DFT results

Task: estimate the PET-OMAD-S+D3(BJ) (machine-learned potential) result for ordered AlSe0.75S0.25 (#156).
Answer: volume per atom 22.5 Å³/atom

Q: What does PET-OMat-S (machine-learned potential) give for Sr6Ru2ZnO12 (#12) (+2.25% (001) biaxial strain)?
A: The volume per atom is 14.7 Å³/atom.

Q: What does r2SCAN+D4 give for ordered CdSe0.25S0.75 (#215)?
A: The volume per atom is 25.9 Å³/atom.

Q: What does rev-vdW-DF2 give for 2H-tungsten ditelluride (#194) (+2.4% (0001) biaxial strain)?
A: The volume per atom is 26.4 Å³/atom.

Q: What does GGA-PBE give for V2Ni12P7 (#174)?
A: The volume per atom is 11.3 Å³/atom.

Task: estimate the GGA-PBEsol result for Si2N2O (Cmc21).
Answer: volume per atom 12.0 Å³/atom
Experimentally, it has a volume of 11.82 Å³/atom (diffraction).

Q: What does rev-vdW-DF2 give for MgLu (#221)?
A: The volume per atom is 25.1 Å³/atom.
Measurements on it find a volume of 25.89 Å³/atom (diffraction).

Q: What does GGA-PBE give for PdCr2RuP4 (#164) (+2.4% (0001) biaxial strain)?
A: The volume per atom is 14.1 Å³/atom.

Task: estimate the DFT-LDA result for W2SSeTe2 (#156) (under an applied pressure of 1 GPa).
Answer: volume per atom 20.4 Å³/atom

Task: estimate the DFT-LDA result for RbHgBr3 (Pm-3m).
Answer: volume per atom 32.3 Å³/atom

Q: What does GGA-PBEsol give for Ni3Ag3Sn2 (P4mm) (at 10 GPa)?
A: The volume per atom is 14.4 Å³/atom.

Task: estimate the GGA-PBEsol result for TiRh3 (#221).
Answer: volume per atom 13.7 Å³/atom
As measured, it has a volume of 13.96 Å³/atom (diffraction).

Task: estimate the SevenNet-l3i5 (machine-learned potential) result for Al4As3N (#215).
Answer: volume per atom 19.5 Å³/atom

Task: estimate the vdW-DF-C09 result for CdN2 (Pna21).
Answer: volume per atom 12.0 Å³/atom

Task: estimate the ADP (force field) result for TaCu (#221) (relaxed from the CsCl structure type).
Answer: volume per atom 16.0 Å³/atom

Q: What does GGA-PBE give for Al5NP4 (Imm2) (-0.8% uniaxial strain along [010])?
A: The volume per atom is 18.3 Å³/atom.

Task: estimate the r²SCAN result for W2MoCrN4 (P-3m1) (remark: doubtful).
Answer: volume per atom 9.6 Å³/atom

Q: What does CHGNet 0.3.0 (machine-learned potential) give for KCr3O8 (#12)?
A: The volume per atom is 15.9 Å³/atom.
In the lab, it shows a volume of 14.89 Å³/atom (diffraction).

Q: What does GGA-PBE give for PbCaCd2O4 (#123)?
A: The volume per atom is 15.9 Å³/atom.

Task: estimate the EAM (force field) result for FePtNi6 (#123).
Answer: volume per atom 11.2 Å³/atom

Task: estimate the GFN1-xTB (tight binding) result for α-Sn (Fd-3m) (at 4 GPa).
Answer: volume per atom 32.4 Å³/atom
In experiments on Sn (Fd-3m) at ambient pressure, the volume is 34.19 Å³/atom (diffraction).

Q: What does GGA-PBE give for scandia (#160) (+1.2% strain applied along the [11-20] axis)?
A: The volume per atom is 12.6 Å³/atom.
As measured, unstrained Sc2O3 (Ia-3) has a volume of 11.92 Å³/atom (diffraction).

Q: What does PET-OMat-S (machine-learned potential) give for ordered Cd0.5Zn0.5Se (#156) (-3% strain applied along the [1-100] axis)?
A: The volume per atom is 26.4 Å³/atom.

Task: estimate the GGA-PBE result for ZrSi3O8 (R3m) (at 2 GPa).
Answer: volume per atom 19.9 Å³/atom